| Compound | Symmetry | Case | Theory | Result | experiment |
|---|---|---|---|---|---|
| defect chalcopyrite mercury indium selenide | - | - | HSE06@PBE | calculated band gap 1.31 eV | band gap 1.45 eV |
| LaPbAlTiO₆ | F-43m, no. 216 | - | DFT (r2SCAN) | energy of formation -3.05 eV per atom | - |
| NbPtS₄ | P2/m, no. 10 | at 1 GPa | DFT (PBE) | calculated band gap 0.00 eV | - |
| titanium dioxide | P3₂21, no. 154 | at the lattice parameters of SnO₂ | LAK | calculated band gap 4.10 eV | unstrained TiO2 (anatase, I41/amd): band gap 3.2 eV (bulk value) |